Simulation summary

[BEEF-vdW] 1:2 ordered perovskite Ba₃NiNb₂O₉, ε = -2.25% along [11-20], all other strain components zero: maximum site-projected spin moment = 1.583 Bohr magnetons; vs measured: unstrained Ba3NiNb2O9 (P-3m1): ordered moment 1.81 μB (for Ni, 2 K, neutron powder diffraction)